Calculated properties

hcp cobalt in P6₃/mmc, #194, external pressure of 10 GPa / MEAM (force field) / softest optical mode frequency at q = 0 (negative if unstable) 164.8 1/cm
Al2NP in P3m1, -1.5% biaxial strain in the (0001) plane / PBE / volume per atom 15 Å³ per atom
SrGeTeSe₆ in P312, #149 / LDA (remark: doubtful: it includes the strain energy of another functional's geometry) / enthalpy of formation -0.3 eV/atom
CuAsBr4 in C2/m / MACE-MPA-0+D3(BJ) (machine-learned potential) / volume per atom 26 Å³ per atom
NbSiC₂ in P3m1, #156 / rSCAN / theoretical bandgap 0.0 eV
aluminum nitride in F-43m, #216, external pressure of 3 GPa / r2SCAN / volume per atom 10 Å³ per atom [experiment: AlN (P63mc) at ambient pressure: volume = 10.43 Å³/atom (diffraction)]
LaYSc₂O₆ in P-3m1, #164, biaxially strained by +1% in the (10-10) plane / LDA / effective mass of electrons 0.94 m₀
MgZrO3 in P4mm / r2SCAN (remark: doubtful) / hole conductivity effective mass (directional harmonic mean) 1.587 m₀
Ga3AlPBi3 in Cm / PBE / enthalpy of formation 0.0 eV/atom
LaCdGe in P-6m2, #187 / PBE / volume per atom 26 Å³ per atom
SiO2 in P6222, +4.5% shear strain between [11-20] and [1-100] / HSE06@PBE / theoretical bandgap 7.3 eV [experiment: unstrained SiO2 (amorphous, fused silica): band gap = 9.0 eV (298 K)]
WN in P63/mmc / PBE / incompressibility 365 GPa [experiment: WN (P-6m2): bulk modulus = 383 GPa]
Li3In in I4/mmm / PBE / volume per atom 19 Å³ per atom
TaWMoN3 in R3 / SevenNet-0 (machine-learned potential) / softest optical mode frequency at q = 0 (negative if unstable) 96.32 1/cm
Ni₃Cu₄ in C2/m, #12, ε_[010] = +1%, uniaxial / PBEsol / volume per atom 11 Å³ per atom
MgZnO₂ in P3m1, #156, biaxially strained by +1% in the (0001) plane / PBE / theoretical Eg (direct) 1.707 eV [experiment: MgZnO2 (alloy, P63mc): band gap = 4.5 eV (film)]
TaNbC₂ in P-6m2, #187, biaxially strained by +1.2% in the (11-20) plane / PBE / volume per atom 12 Å³ per atom
TaNb₅C₂N₄ in C2/m, #12, biaxially strained by -1.6% in the (010) plane / PBE / mean density of states in a window of roughly ±0.4 eV centred on EF 0.364 states/eV per atom / elastic strain energy 10.39 meV atom⁻¹ / average in-plane stress (tensile positive) -9.477 GPa
ScInTe2H2 in Pmm2 / PBEsol (remark: doubtful) / mean nearest-neighbor separation 2.282 Å / mean In-site bond distance (CN = 2) 1.916 Å
CsSn2Br5 in I4/mcm / HSE06@PBE / theoretical Eg (direct) 3.426 eV [experiment: optical gap = 3.3 eV (powder, diffuse reflectance)]
TiMo₂ReS₈ in P3m1, #156 / LDA (remark: doubtful) / mean density of states in a window of roughly ±0.4 eV centred on EF 0.309 states/eV per atom / spin polarization near the Fermi level 11.05 %
TlGaSeTe in P4/mbm, #127 / PBE / hole conductivity effective mass (directional harmonic mean) 0.633 m₀ / relative energy E_rel (reference: Fmmm ordering) -2.848 meV atom⁻¹
CSi₃ in P3m1, #156 / GFN1-xTB (tight binding) / volume per atom 16 Å³ per atom
ZnSiS₃ in Cc, #9 / PBE (remark: doubtful) / hole conductivity effective mass (directional harmonic mean) 1.440 m₀